DFT results

[SevenNet-l3i5 (machine-learned potential)] zinc-blende ZnSe (F-43m, #216): volume per atom = 23.6 A^3/atom [observed: volume 22.55 Å³/atom (diffraction)]
[DFT (LDA)] Sn6Ni2Co (I4/mmm, #139), (001) in-plane biaxial strain of -0.8%: volume per atom = 19.0 A^3/atom
[r2SCAN+rVV10] Ga2YN3 (P-3m1, #164): volume per atom = 11.0 A^3/atom
[DFT-PBEsol] AlIn5N6 (P3m1, #156): volume per atom = 14.6 A^3/atom
[DFT (LDA)] Ga2Sc2YN5 (Imm2, #44), +1.6% uniaxial strain parallel to [001]: volume per atom = 11.1 A^3/atom
[DFT-PBEsol] titania (TiO2) (P6_222, #180): volume per atom = 19.6 A^3/atom [observed: TiO2 (P42/mnm): volume 10.40 Å³/atom (diffraction)]
[DFT-PBEsol] GaAsP2Se6 (P21), +2% biaxial strain in the (100) plane: volume per atom = 24.5 A^3/atom
[GFN1-xTB (tight binding)] Ni7CoSi4 (P-3m1, #164), pressurized to 15 GPa: volume per atom = 10.7 A^3/atom